First-principles data

In experiments on C5FeO5 (C2/c), a = 11.71, b = 6.8, c = 9.28 Å (X-ray diffraction, on the paper's own axes).
Task: estimate the HSE06+D3 result for C5FeO5 (C2/c) (at 0.5 GPa).
Answer: lattice parameter a 11.54 Å, lattice constant b 6.655 Å, c lattice constant 9.132 Å, density ρ 1.955 g/cc, mean nearest-neighbor separation 1.202 Å and minimum distance from Fe to its nearest neighbors 1.780 Å

Task: estimate the r²SCAN+D3(BJ)-ATM result for C10H12Cl2AgN4O2 (P-1) (at 1.5 GPa) (remark: doubtful: the average over energy may be far from the value at the Fermi level itself, and can even change the other way).
Answer: electronic DOS in a window of about ±0.4 eV centered on the Fermi energy 0.088 states/eV per atom

Task: estimate the HSE06 result for Ca$_{4}$SbBr$_{5}$ (C2/m, No. 12).
Answer: electron effective mass m* 0.47 m_0

Task: estimate the EAM (force field) result for Ta$_{6}$Pt$_{7}$ (R$\bar{3}$m, No. 166).
Answer: elastic stiffness constant C$_{44}$ 35.84 GPa, Hill-averaged Poisson ratio 0.389, polycrystalline longitudinal sound velocity 3.698 km/s, transverse wave speed c$_{T}$ in a polycrystalline solid 1.578 km/s and Debye temperature (elastic) 206.2 K

Q: What does HSE06 give for HfAu$_{4}$Zn (F$\bar{4}$3m, No. 216) (fixed HfCu$_{4}$Zn cell)?
A: The electronic DOS in a window of about ±0.2 eV centered on the Fermi energy is 0.173 states/eV per atom.

Task: estimate the N12 result for URhSn (P$\bar{6}$2m, No. 189).
Answer: cell volume per atom 20.6 Å³ per atom

Q: What does HSE06 give for RbFeO$_{6}$I (P312, No. 149) (at 10 GPa)?
A: The cell volume per atom is 13.5 Å³ per atom.

Q: What does MS2 give for Mg$_{2}$MnSe$_{3}$ (Imm2, No. 44) (at 2 GPa) (remark: doubtful)?
A: The hole effective mass (harmonic mean over directions) is 0.527 m_0.

As measured, LaS (Fm-3m) has a Debye temperature of 276 K (NaCl type, calorimetric, from specific heat at helium temperatures).
Q: What does PET-OMat-S (machine-learned potential) give for rock-salt LaS?
A: The polycrystalline longitudinal sound velocity is 4.614 km/s, the transverse wave speed c$_{T}$ in a polycrystalline solid is 2.354 km/s and the Debye temperature (elastic) is 267.1 K.

Q: What does DD-RSH-CAM give for C$_{5}$H$_{8}$F$_{4}$N$_{2}$O (C2/c, No. 15) (at 2 GPa)?
A: The computed band gap E$_{g}$ is 9.84 eV.

Task: estimate the PBEsol result for Sc$_{2}$PAlO$_{6}$ (R3, No. 146) (fixed Sc$_{2}$VAlO$_{6}$ cell).
Answer: computed smallest valence-to-conduction band gap at the same k-point 2.669 eV

In the lab, U2O2Te (I4/mmm) shows a = 3.964, c = 12.564 Å (tetragonal).
Q: What does PBEsol give for U2O2Te (I4/mmm)?
A: The lattice parameter a is 3.878 Å, the c lattice constant is 12.15 Å, the density ρ is 11.55 g/cc and the mean nearest-neighbor separation is 2.493 Å.

Q: What does LDA give for V$_{2}$W$_{2}$Mo$_{3}$ (C2/m, No. 12)?
A: The electronic DOS in a window of about ±0.2 eV centered on the Fermi energy is 0.513 states/eV per atom.

Task: estimate the evGW0@r²SCAN result for NaLiGeTeO$_{6}$ (R3, No. 146) (under biaxial strain of +2% in the (0001) plane, other dimensions fixed).
Answer: computed smallest valence-to-conduction band gap at the same k-point 6.351 eV

Task: estimate the PBEsol result for NiAgCu$_{6}$ (Pmm2, No. 25) (biaxial ε$_{∥}$ = +1%, (010) plane).
Answer: electronic DOS in a window of about ±0.2 eV centered on the Fermi energy 0.405 states/eV per atom, elastic strain energy 2.285 meV/atom and mean in-plane stress σ$_{∥}$ (positive = tensile) 2.986 GPa

Task: estimate the LDA result for CoCu3 (Cmmm) (on the lattice of CoPt3).
Answer: electronic DOS in a window of about ±0.2 eV centered on the Fermi energy 1.086 states/eV per atom, mean Fermi speed 2.414 10⁵ m/s, near-E$_{F}$ spin polarization -70.26 %, maximum local spin moment 1.629 μ_B and μ$_{orb}$ of the most magnetic element 0.166 μ_B